First-principles data

| compound | theory | result | experimental value |
|---|---|---|---|
| hematite (iron(III) oxide) | PBE | K0 171 GPa | bulk modulus 206.6 GPa (adiabatic) |
| A15 IrTi3 | HSE06 | cell parameter a 4.992 Å | a = 5.012 Å (experimental value quoted from ICSD 641115) |